DFT results

We ran optB86b-vdW on Ag2 C2 Ca1 O6 (P-1, #2) and found that its atomic volume is 12.6 Å³ per atom.
When Cd2 S1 Se1 (I-42d, #122) is calculated with r²SCAN, the atomic volume is 27.0 Å³ per atom.
We ran r²SCAN on Cu2 Ga9 Y3 (Immm, #71) and found that its atomic volume is 17.8 Å³ per atom.
We ran HSE06 on Cu2CdSiSe3S (Pmn21) and found that its atomic volume is 21.9 Å³ per atom.
When As1 Rh4 Si3 (Pm, #6) is calculated with r²SCAN, the atomic volume is 14.3 Å³ per atom.
When WFe22B6 (F-43m) is calculated with r²SCAN, the atomic volume is 10.4 Å³ per atom.
When ZnInAsTe (R3m) is calculated with r2SCAN+rVV10, the atomic volume is 28.2 Å³ per atom.
When yttrium orthoaluminate (Pnma, #62) is calculated with r2SCAN+rVV10, the atomic volume is 10.1 Å³ per atom. Measurements on YAlO3 (P63/mmc) find a volume of 12.34 Å³/atom (diffraction).
When ZrSnF6 (Cmme) is calculated with r2SCAN+rVV10, the atomic volume is 13.8 Å³ per atom. In the lab, ZrSnF6 (P2/c) shows a volume of 13.83 Å³/atom (295 K, diffraction).
We ran r²SCAN on orthorhombic Sr2Si (Pnma) and found that its atomic volume is 33.4 Å³ per atom. Experiment gives it a volume of 33.35 Å³/atom (diffraction).
We ran r²SCAN on I2 Sc2 Sn1 (R-3m, #166) and found that its atomic volume is 32.0 Å³ per atom.
We ran r²SCAN on orthorhombic yttrium nickelate and found that its atomic volume is 10.5 Å³ per atom.
When S1 Se4 Zn5 (I-4, #82) is calculated with r2SCAN+rVV10, the atomic volume is 21.8 Å³ per atom.
When Mg1 Mo1 N2 (P6_3/mmc, #194) is calculated with r²SCAN, the atomic volume is 9.6 Å³ per atom. In the lab, Mg1 Mo1 N2 (P63/mmc) shows a volume of 9.68 Å³/atom (298 K, diffraction).
We ran r²SCAN on cubic perovskite rubidium calcium fluoride and found that its atomic volume is 17.6 Å³ per atom. Experimentally, RbCaF3 (Pm-3m) has a volume of 17.56 Å³/atom (diffraction).
When ScSbSe3 (Pnma) is calculated with HSE06+D3, the atomic volume is 24.7 Å³ per atom.